Computed values

formula & space group & system & expt. & functional & remark & result \\
\hline
orthorhombic Pd$_4$Ni intermetallic & Immm, orthorhombic & on the lattice of Rh4Ni & - & MACE-MPA-0 (machine-learned potential) & - & lowest zone-center optical phonon frequency (negative if imaginary) 79.29 cm-1 \\
tetragonal Ti$_2$GaSb$_3$ (titanium gallium antimonide) & P-4m2, tetragonal & - & - & HSE & - & DOS near E$_F$ (about ±0.2 eV) 0.354 states/eV per atom \\
Pt6Al2B & Fm-3m & - & - & PET-MAD-S 1.6 (machine-learned potential) & - & bulk modulus B 212 GPa \\
monoclinic CdZn$_2$HgSeTe$_3$ & Cm, monoclinic & - & - & GGA-PBEsol & - & V/N 29.5 Å3/atom \\
hexagonal Hf$_4$C$_2$SiSn & P-6m2, hexagonal & - & - & PET-OMAD-S (machine-learned potential) & - & C$_{44}$ 103.8 GPa; ν$_{VRH}$ 0.249; isotropic aggregate V$_P$ 4.798 km/s; S-wave velocity of the polycrystalline material 2.772 km/s; Debye temperature derived from elastic moduli 362.9 K \\
hexagonal LiO & - & +1.6% biaxial strain in the (0001) plane, other dimensions held & unstrained LiO (P63/mmc): optical gap = 3.0 eV (powder, 295 K, UV/Vis diffuse reflectance) & DD-RSH-CAM & - & computed electronic band gap 7.02 eV \\
rhombohedral PbSnS$_2$ (lead tin sulfide) & R-3m, rhombohedral & +1.5% biaxial strain in the (0001) plane & - & r²SCAN & - & ε$_⊥$ (normal to the (0001) plane) -1.610 % \\
monoclinic W$_3$Ge$_5$As & C2, monoclinic & - & - & HISS & - & computed electronic band gap 0.00 eV \\
rhombohedral TlSbF$_6$ & R-3m, rhombohedral & +4.5% shear strain between [1-100] and [11-20] & - & DD-RSH-CAM & - & computed lowest direct band-gap energy E$_{dir}$ 8.127 eV \\
rhombohedral GaAl$_3$SbAs$_3$ & R3m, rhombohedral & -3.6% uniaxial strain along [1-100] & - & M08-HX & - & computed lowest direct band-gap energy E$_{dir}$ 3.581 eV \\
tetragonal ZrTaV$_2$Ge$_2$ (zirconium tantalum vanadium germanide) & P4mm, tetragonal & - & - & r²SCAN & - & e-ph resistivity at 300 K (I ∥ ab) 21.22 uOhm cm; e-ph resistivity at 300 K (I ∥ c) 55.46 uOhm cm; electron-phonon coupling constant λ 0.272; mean free path l$_e$ of conduction electrons at 300 K 7.471 nm \\
rhombohedral LaNiAl$_4$Ge$_2$ (lanthanum nickel aluminum germanide) & R-3m, rhombohedral & -2% biaxial strain in the (0001) plane & - & AM05 & - & DOS near E$_F$ (about ±0.2 eV) 0.233 states/eV per atom \\
orthorhombic Ba$_2$CuO$_3$ (barium copper oxide) & Immm, orthorhombic & +1% uniaxial strain along [001], other dimensions held & - & PET-MAD-S 1.6 (machine-learned potential) & - & total energy per atom referenced to zero strain 0.803 meV/atom; uniaxial normal stress (compression negative) 1.470 GPa \\
tetragonal Hf$_2$TaRu intermetallic & P4/mmm, tetragonal & - & - & GGA-PBEsol & - & Debye temperature derived from elastic moduli 296.5 K \\
tetragonal Y$_5$LiS$_8$ (yttrium lithium sulfide) & I-4, tetragonal & - & - & DD-r2SCANH & - & computed electronic band gap 3.25 eV \\
wurtzite GaSb & P63mc & - & GaSb (P63mc): band gap = 0.84 eV (nanostructure, monochromated valence EELS onset) & r2SCAN+rVV10 & - & computed electronic band gap 0.38 eV \\
monoclinic AlGaP$_2$O$_8$ & C2, monoclinic & - & - & r²SCAN & - & crystal density 2.781 g/cm^3; mean NN distance 1.571 Å; unit-cell edge length a 7.046 Å; unit-cell edge length b 7.028 Å; lattice parameter c 6.913 Å; lattice angle β of the conventional cell 90.53 degrees \\
cubic TiOsIrAl intermetallic & F-43m, cubic & - & - & GGA-PBEsol & - & VRH shear modulus G 150.6 GPa; polycrystalline Young's modulus (Hill) 379.5 GPa; C$_{11}$ 461.4 GPa; C$_{12}$ 164.7 GPa; C$_{44}$ 152.0 GPa; ν$_{VRH}$ 0.260 \\
orthorhombic Ca$_2$ThS$_4$ (calcium thorium sulfide) & Cmmm, orthorhombic & - & - & HLE17 & doubtful & hole effective mass (harmonic mean over directions) 1.954 mₑ \\
trigonal KLaSrF$_6$ (potassium lanthanum strontium fluoride) & P3, trigonal & - & - & PET-MAD-S 1.6 (machine-learned potential) & doubtful; without LO-TO splitting & ω$_{max}$(Γ) 396 cm-1 \\
tetragonal Cd$_4$HgO$_5$ (cadmium mercury oxide) & I4/m, tetragonal & - & - & r²SCAN & - & unit-cell edge length a 7.516 Å; lattice parameter c 4.709 Å; crystal density 9.117 g/cm^3; mean NN distance 2.327 Å \\
monoclinic Sb$_3$InSe$_2$S$_2$Te$_2$ & Cm, monoclinic & - & - & r2SCAN+D3(BJ) & - & lowest zone-center optical phonon frequency (negative if imaginary) 37.71 cm-1 \\
Mg2PbI6 & C2/m & - & - & r2SCAN+rVV10 & - & V/N 37.4 Å3/atom \\
monoclinic La$_2$CrMoO$_8$ (lanthanum chromium molybdenum oxide) & C2, monoclinic & - & - & GGA-PBEsol & - & lowest zone-center optical phonon frequency (negative if imaginary) -83.88 cm-1 \\